{"compound": "2H-NbSe₂", "space_group": "P6₃/mmc", "method": "r2SCAN+D3(BJ)", "ν_H": 0.287}
{"compound": "LaInGeN₂O₂", "space_group": "P3m1", "method": "RPA@r2SCAN", "ΔE_f [eV/atom]": -1.04}
{"compound": "Nb₆MnMg", "space_group": "Pm3̄", "system": "-2.4% uniaxial deformation along [111]", "method": "OFR2", "cell volume per atom [A^3/atom]": 16.8}
{"compound": "BiO₂", "space_group": "P4₂/mnm", "system": "initial structure: rutile", "method": "DFT-r2SCAN", "lattice parameter a [Å]": 5.112, "lattice parameter c [Å]": 3.539, "mass density [g cm⁻³]": 8.653, "mean nearest-neighbour distance [Å]": 2.224, "d_min(Bi–any atom) [Å]": 2.224}
{"compound": "TiTaIrNi5", "space_group": "Pmm2", "system": "-1.5% biaxial strain in the (010) plane, other dimensions held", "method": "DFT-HSE06", "remark": "doubtful", "density of states within about 0.2 eV of the Fermi energy [states/eV per atom]": 0.213}
{"compound": "Rb2Al2BiAsH2", "space_group": "Pm", "system": "-2.4% uniaxial strain along [010]", "method": "DFT-HSE06", "calculated minimum direct energy gap [eV]": 1.953, "E(ε) − E(0) [meV atom⁻¹]": 2.744, "σ_uniaxial (tensile > 0) [GPa]": -1.448}
{"compound": "Mn2Pt3Ni5", "space_group": "P4/mmm", "method": "DFT-r2SCAN", "total magnetic moment per atom [μB per atom]": 1.24}
{"compound": "Rb₂AgCoCl₆", "space_group": "P3̄m1", "method": "WC", "electron band mass [m_0]": 1.78}
{"compound": "TiMo₂Cu", "space_group": "P4mm", "method": "DFT-r2SCAN", "mass density [g cm⁻³]": 8.483, "mean nearest-neighbour distance [Å]": 2.645, "lattice parameter a [Å]": 3.181, "lattice parameter c [Å]": 5.867, "mean distance between the molybdenum site and the 14 closest atoms [Å]": 2.865}
{"compound": "C12Cl8N4S2", "space_group": "C2/m", "system": "at 3 GPa", "method": "HSE06+D3", "calculated electronic band gap [eV]": 0.96}
{"compound": "PbMgSe₂", "space_group": "P4/mmm", "method": "DFT-PBEsol", "density of states within about 0.2 eV of the Fermi energy [states/eV per atom]": 0.391}
{"compound": "SnAu₂H₈", "space_group": "P1̄", "system": "-0.8% uniaxial deformation along [100]", "method": "rev-vdW-DF2", "remark": "doubtful: the average over energy may be far from the value at the Fermi level itself, and can even change the other way", "density of states within about 0.4 eV of the Fermi energy [states/eV per atom]": 0.058}
{"compound": "Ti₂NbAl₉", "space_group": "C2/m", "system": "+3% isotropic strain within the (001) plane", "method": "PET-MAD-S 1.6 (machine-learned potential)", "E(ε) − E(0) [meV atom⁻¹]": 18.50, "average in-plane stress (tensile positive) [GPa]": 6.045}
{"compound": "ZnN₆", "space_group": "C2", "method": "optPBE-vdW", "remark": "doubtful", "electron band mass [m_0]": 1.86}
{"compound": "ReRuFeAl", "space_group": "F4̄3m", "system": "at the lattice parameters of MnRuFeAl", "method": "DFT-PBEsol", "compression modulus [GPa]": 379}
{"compound": "NiSe2", "space_group": "C2/m", "method": "DFT-PBEsol", "cell volume per atom [A^3/atom]": 17.2, "measured": "NiSe2 (Pa-3): volume = 17.65 Å³/atom (diffraction)"}
{"compound": "AsSbSeTe₂", "space_group": "R3m", "method": "HSE06+D3(BJ)", "remark": "doubtful: it includes the strain energy of another functional's geometry", "ΔE_f [eV/atom]": -0.06}
{"compound": "AgScSe₂", "space_group": "P4₂/m", "method": "DFT-r2SCAN", "calculated electronic band gap [eV]": 2.33}
{"compound": "MnWCr₄", "space_group": "Pmma", "method": "TM", "remark": "doubtful: it includes the strain energy of another functional's geometry", "ΔE_f [eV/atom]": 0.15}
{"compound": "Zn₈S₅Se₂Te", "space_group": "P3m1", "system": "under biaxial strain of +1.5% in the (0001) plane, other dimensions fixed", "method": "DFT-HSE06", "calculated electronic band gap [eV]": 1.20}
{"compound": "Zr₄Ti₄CuAg₃", "space_group": "Cm", "system": "+1.5% isotropic strain within the (010) plane", "method": "DFT-PBEsol", "density of states within about 0.4 eV of the Fermi energy [states/eV per atom]": 0.877, "E(ε) − E(0) [meV atom⁻¹]": 3.462, "average in-plane stress (tensile positive) [GPa]": 2.074}
{"compound": "MnAl₆Pb₂", "space_group": "P6̄2m", "method": "MACE-MPA-0 (machine-learned potential)", "remark": "doubtful: it relaxed to a cell whose proportions differ from the given one's by over 8%; without LO-TO splitting", "highest Γ-point phonon frequency [cm^-1]": 263}
{"compound": "CdSnSeTe", "system": "2D sheet, ε_biax = +1% in plane", "method": "DFT-PBEsol", "lowest optical-branch frequency at the BZ center (negative for an imaginary mode) [cm^-1]": 14.55}
{"compound": "FeIr₄", "space_group": "C2/m", "method": "DFT-HSE06", "total magnetic moment per atom [μB per atom]": 0.00}
{"compound": "Ti4CdSiC2", "space_group": "P-6m2", "method": "DFT-PBEsol", "remark": "without LO-TO splitting", "highest Γ-point phonon frequency [cm^-1]": 652}
{"compound": "Au₄Ag₂Sn₃", "space_group": "C2/m", "method": "DFT-r2SCAN", "ΔE_f [eV/atom]": -0.03}
{"compound": "CaSnCl₄", "space_group": "C2/m", "system": "at the lattice parameters of CaSnBr₄", "method": "TASK", "directional harmonic mean hole mass ⟨1/m_h*⟩⁻¹ [m_0]": 1.842}
{"compound": "TiMo2TaO8", "space_group": "P-6m2", "method": "r2SCAN+rVV10", "cell volume per atom [A^3/atom]": 11.5}
{"compound": "Ba₂CuP₂", "space_group": "Cmc2₁", "method": "DFT-PBEsol", "cell volume per atom [A^3/atom]": 28.2}
{"compound": "GdRuGe₂", "space_group": "P2₁/m", "method": "DFT-r2SCAN", "remark": "doubtful: it includes the strain energy of another functional's geometry", "ΔE_f [eV/atom]": -0.66}
{"compound": "C18H10Se2", "space_group": "P21/c", "method": "HSE06+D3(BJ)", "calculated electronic band gap [eV]": 2.92}
{"compound": "D03 Fe₃Al", "system": "+1% isotropic strain within the (111) plane", "method": "SCAN+rVV10", "remark": "doubtful", "E(ε) − E(0) [meV atom⁻¹]": 2.425, "average in-plane stress (tensile positive) [GPa]": 2.919}